[PET-MAD-S 1.6 (machine-learned potential)] Ge3Sn3Se2Te4 (C2/m) (remark: without LO-TO splitting): top zone-centre optical mode = 166 1/cm
[DD-r2SCANH] LiAgAl2Se3Te (P1, no. 1): calculated electronic band gap = 3.44 eV
[SCAN0] Mg3ZnO4 (Cmmm, no. 65), +3.6% biaxial strain in the (001) plane: calculated direct band gap = 5.984 eV
[PET-OMAD-S (machine-learned potential)] AlB2P3 (P3m1, no. 156), at 12 GPa: lowest zone-center optical phonon frequency (negative if imaginary) = 101.8 1/cm
[PBEsol] YSi2 (yttrium disilicide) (C2/m, no. 12): cell volume per atom = 20.9 Å^3/atom [lab value: YSi2 (P6/mmm): volume 17.71 Å³/atom (diffraction)]
[optB88-vdW] Mg2Ge3 (Pnnm, no. 58): heat of formation = 0.01 eV per atom
[r2SCAN+D3(BJ)] Al2B3N5 (R3m, no. 160), -2.25% biaxial strain in the (0001) plane, other dimensions held: E(ε) − E(0) = 17.98 meV per atom, average in-plane stress (σ_xx + σ_yy)/2 (tensile > 0) = -17.68 GPa
[r2SCAN] LaTe2 (lanthanum ditelluride) (C2/m, no. 12): cell volume per atom = 37.4 Å^3/atom [lab value: LaTe2 (P4/nmm): volume 31.74 Å³/atom (diffraction)]
[r2SCAN+D4] Al6PAs5 (C222), +1.5% biaxial strain in the (001) plane, other dimensions held: calculated electronic band gap = 1.75 eV
[DSH] Mg2Hg4SeS5 (Cm, no. 8): calculated electronic band gap = 1.84 eV
[HSE06] Co2Al2SiGe (Imma, no. 74): cell volume per atom = 13.7 Å^3/atom
[MACE-MPA-0 (machine-learned potential)] Mg2Hf2Ti (I4/mmm, no. 139) (remark: without LO-TO splitting): top zone-centre optical mode = 211 1/cm
[r2SCAN] wurtzite-kesterite copper zinc silicon sulfide, -2% uniaxial strain along [100]: first-shell Zn bond distance (max.) = 2.338 Å, average transverse strain = 0.516 %
[HSE06] ZnSiPAs (I212121, no. 24): cell volume per atom = 20.3 Å^3/atom
[PBEsol] HfSi2GeO8 (Immm, no. 71): cell volume per atom = 9.4 Å^3/atom
[optB88-vdW] zinc blende indium nitride, +0.8% biaxial strain in the (001) plane: cell volume per atom = 16.1 Å^3/atom [lab value: unstrained InN (P63mc): volume 15.39 Å³/atom (diffraction)]